First-principles data

La₅Ir₂B₆ in R-3m by r2SCAN -> calculated band gap 0.00 eV
Cu₂CdSiTe₄ in I-4 by HSE06 -> calculated band gap 1.20 eV
chalcopyrite-type CuPN₂ by HSE06 -> calculated band gap 3.33 eV
CuGa₂ in Fm-3m by r2SCAN+rVV10 -> calculated band gap 0.00 eV
gamma-N by rev-vdW-DF2 -> calculated band gap 6.87 eV; vs lab value: N2 (Pa-3): optical gap = 8.5 eV (film, 6 K, VUV absorption)
BeSiF₆ in R-3 by HSE06 -> calculated band gap 11.11 eV
CsPr₂LuI₂O₁₂ in R-3 by r2SCAN0 (remark: 4f levels left out) -> calculated band gap 6.21 eV
Y2GaSbO7 in Imma by HSE06 -> calculated band gap 4.35 eV
Pt₃SnS in Pm-3m by HSE06 -> calculated band gap 0.00 eV
Be₂B₂PN₅ in C2 by HSE06 -> calculated band gap 4.90 eV
KBaTiNbO₆ in R3m by HSE06 -> calculated band gap 3.72 eV
Na5C4S2 in Cmcm by r2SCAN -> calculated band gap 0.00 eV
Dy₂RhCu in Fm-3m by r2SCAN (remark: 4f levels left out) -> calculated band gap 0.00 eV
LaBiO₄ in Cmc2₁ by G0W0 with spin-orbit coupling -> calculated band gap 2.64 eV
Li2InIrS4 in R-3m by r2SCANh -> calculated band gap 1.84 eV
Rb₂PtF₆ in P-3m1 by r2SCAN0 -> calculated band gap 6.28 eV
ThMgAsN in P4/nmm by HSE06 -> calculated band gap 1.64 eV
YCoSn in Pnma by r2SCAN -> calculated band gap 0.00 eV
KNiO₂ in Pmmn by r2SCAN+U -> calculated band gap 0.99 eV
Cu₂Se in P-1 by HSE06 -> calculated band gap 0.67 eV; vs lab value: Cu2Se (phase not stated): band gap = 1.4 eV (300 K, indirect)
RbKMoO₄ in C2/m by r2SCAN+rVV10 -> calculated band gap 4.84 eV
AlSiCN in P3m1 by HSE06 -> calculated band gap 4.41 eV
Ti₃Ta₄ in P6/mmm by r2SCAN -> calculated band gap 0.00 eV
Pd3SnO8 in P2/m by HSE06 -> calculated band gap 2.72 eV
Nd2Hf2O7 in Fd-3m by GW (G₀W₀@r2SCAN) (remark: 4f levels left out) -> calculated band gap 6.04 eV; vs lab value: band gap = 5.0 eV (single crystal, ultraviolet absorption)
orthorhombic LaGaO₃ in Pnma by HSE06 -> calculated band gap 5.45 eV; vs lab value: band gap = 4.4 eV (orthorhombic perovskite)
Ba₃LaV₄O₁₂ in Im-3m by r2SCAN -> calculated band gap 0.00 eV
RbErMgBr₆ in P312 by HSE06 (remark: 4f levels left out) -> calculated band gap 5.55 eV
Cd2TeO5 in Cmcm by r2SCAN -> calculated band gap 1.27 eV
Be3SiP2S2 in P-4m2 by r2SCANh -> calculated band gap 2.37 eV
K₂B₂OS₄ in Pbcn by HSE06 -> calculated band gap 3.95 eV
HfTiNb₄O₈N₄ in Pc by HSE06 -> calculated band gap 2.97 eV